Simulation summary

[r²SCAN+SOC] AgRhCuSi [F-43m]: density of states within about 0.2 eV of the Fermi level = 0.436 states/eV per atom, mean Fermi velocity = 7.523 10⁵ m/s
[HISS] tetragonal ferrous sulfide [P4/nmm, No. 129], +2% uniaxial deformation along [100], cell otherwise fixed: density of states within about 0.2 eV of the Fermi level = 0.286 states/eV per atom, mean Fermi velocity = 4.791 10⁵ m/s
[LDA] V2SSeTe2 [R3m]: density of states within about 0.2 eV of the Fermi level = 0.675 states/eV per atom, spin polarisation near the Fermi level = -49.47 %, largest spin moment on one atom = 0.801 μB
[AM05] monoclinic Ti2Ni3 [C2/m, No. 12]: density of states within about 0.2 eV of the Fermi level = 0.963 states/eV per atom
[HSE06] tetragonal CaCu2InS4 [I-42m, No. 121]: density of states within about 0.2 eV of the Fermi level = 0.205 states/eV per atom, shear modulus (Hill average) = 24.60 GPa, Young's modulus (Hill average) = 65.24 GPa, elastic constant C11 = 131.4 GPa, elastic constant C12 = 59.87 GPa, elastic constant C13 = 33.13 GPa
[WC] monoclinic TiTaIr2 [Pm, No. 6]: density of states within about 0.2 eV of the Fermi level = 0.698 states/eV per atom, mean Fermi velocity = 3.498 10⁵ m/s
[AM05] tetragonal AlTiTa [P4/nmm, No. 129]: density of states within about 0.2 eV of the Fermi level = 0.993 states/eV per atom
[rev-vdW-DF2] TaTiSi [P-62m]: density of states within about 0.2 eV of the Fermi level = 0.894 states/eV per atom
[WC] hexagonal Hf2ZnN [P6_3/mmc, No. 194]: density of states within about 0.2 eV of the Fermi level = 0.409 states/eV per atom
[BEEF-vdW] tetragonal LaZnAl3 [I-4m2, No. 119]: density of states within about 0.2 eV of the Fermi level = 0.311 states/eV per atom
[HSE06] tetragonal Ti3W2V [P4/mmm, No. 123] (remark: not the ground state; doubtful: it relaxed to a cell whose proportions differ from the given one's by over 8%): density of states within about 0.2 eV of the Fermi level = 0.900 states/eV per atom, shear modulus (Hill average) = 41.49 GPa, Young's modulus (Hill average) = 115.7 GPa, elastic constant C11 = 255.2 GPa, elastic constant C12 = 158.8 GPa, elastic constant C13 = 128.1 GPa
[optB86b-vdW] monoclinic Mg2Hf2AsP3 [Pm, No. 6], under 1.5 GPa: density of states within about 0.2 eV of the Fermi level = 0.173 states/eV per atom
[PBEsol] V4GaGeC2 [P-6m2]: density of states within about 0.2 eV of the Fermi level = 0.539 states/eV per atom, shear modulus (Hill average) = 127.2 GPa, Young's modulus (Hill average) = 313.8 GPa, elastic constant C11 = 340.6 GPa, elastic constant C12 = 97.88 GPa, elastic constant C13 = 142.0 GPa
[LDA] hexagonal ZrPtGa [P6_3/mmc, No. 194]: density of states within about 0.2 eV of the Fermi level = 0.599 states/eV per atom
[LDA] trigonal GaSi5 [P-3m1, No. 164]: density of states within about 0.2 eV of the Fermi level = 0.445 states/eV per atom
[HISS] orthorhombic Hf2NbN [Cmmm, No. 65]: density of states within about 0.2 eV of the Fermi level = 0.342 states/eV per atom, mean Fermi velocity = 5.179 10⁵ m/s
[HSE03] omega-phase niobium metal: density of states within about 0.2 eV of the Fermi level = 0.914 states/eV per atom, mean Fermi velocity = 4.715 10⁵ m/s
[rVV10] hexagonal YMg3 [P6_3/mmc, No. 194], in the YAl3 lattice: density of states within about 0.2 eV of the Fermi level = 0.647 states/eV per atom
[PBEsol] tetragonal BaCu2InS4 [I-42m, No. 121]: density of states within about 0.2 eV of the Fermi level = 0.389 states/eV per atom, shear modulus (Hill average) = 22.11 GPa, Young's modulus (Hill average) = 59.33 GPa, elastic constant C11 = 114.2 GPa, elastic constant C12 = 72.34 GPa, elastic constant C13 = 42.04 GPa
[MS-B86bl] HfNi2Si2 [I4/mmm], -1% uniaxial strain along [001]: density of states within about 0.2 eV of the Fermi level = 0.484 states/eV per atom, energy relative to the unstrained cell = 0.499 meV/atom, uniaxial stress, positive in tension = -1.493 GPa
[HISS] titanium mononitride, +2.4% (111) biaxial strain: density of states within about 0.2 eV of the Fermi level = 0.319 states/eV per atom, mean Fermi velocity = 9.252 10⁵ m/s, energy relative to the unstrained cell = 21.69 meV/atom, mean in-plane stress, positive in tension = 15.04 GPa
[LDA] HfRu2As2 [I4/mmm]: density of states within about 0.2 eV of the Fermi level = 0.384 states/eV per atom
[LDA] trigonal TaMoS3Se [P3m1, No. 156]: density of states within about 0.2 eV of the Fermi level = 0.444 states/eV per atom
[LDA] rhombohedral SnZn4Se2Te3 [R3m, No. 160]: density of states within about 0.2 eV of the Fermi level = 0.162 states/eV per atom
[HISS+SOC] A15 triniobium germanide [Pm-3n, No. 223], [001] axis strained uniaxially by +1.5%: density of states within about 0.2 eV of the Fermi level = 0.799 states/eV per atom
[HISS] Pd5InAs [P4/mmm]: density of states within about 0.2 eV of the Fermi level = 0.122 states/eV per atom
[r²SCAN+rVV10] hexagonal PdAgC2 [P6_3/mmc, No. 194]: density of states within about 0.2 eV of the Fermi level = 0.460 states/eV per atom
[PBEsol] rock-salt hafnium mononitride [Fm-3m, No. 225], [111] axis strained uniaxially by -0.8%: density of states within about 0.2 eV of the Fermi level = 0.297 states/eV per atom, mean Fermi velocity = 11.01 10⁵ m/s, Drude plasma energy (mean over directions) = 9.293 eV, Drude plasma energy (in the basal plane) = 9.308 eV, Drude plasma energy (along c) = 9.262 eV, resistivity times mean free path, ρλ (mean over directions) = 6.510 10⁻¹⁶ Ω m² [observed: HfN (Fm-3m): plasma energy = 7.3 eV (film, 295 K, Drude-Lorentz fit to published optical spectra), plasma energy = 8.09 eV (film, 295 K, Drude-Lorentz fit to published optical spectra)]
[PBEsol] SrCu4P2 [R-3m], on the lattice of BaCu4P2: density of states within about 0.2 eV of the Fermi level = 0.253 states/eV per atom
[optB88-vdW] Ti3S2Se4 [P3m1], +0.5% biaxial strain in the (0001) plane: density of states within about 0.2 eV of the Fermi level = 0.250 states/eV per atom, energy relative to the unstrained cell = 0.445 meV/atom, mean in-plane stress, positive in tension = 0.683 GPa
[r²SCAN-L] tetragonal Pd4GeSi [P4/mmm, No. 123]: density of states within about 0.2 eV of the Fermi level = 0.346 states/eV per atom
[rVV10] monoclinic TiSn2Se6 [C2/m, No. 12], [010] axis strained uniaxially by -3.6%: density of states within about 0.2 eV of the Fermi level = 0.363 states/eV per atom, energy relative to the unstrained cell = 5.995 meV/atom, uniaxial stress, positive in tension = -2.105 GPa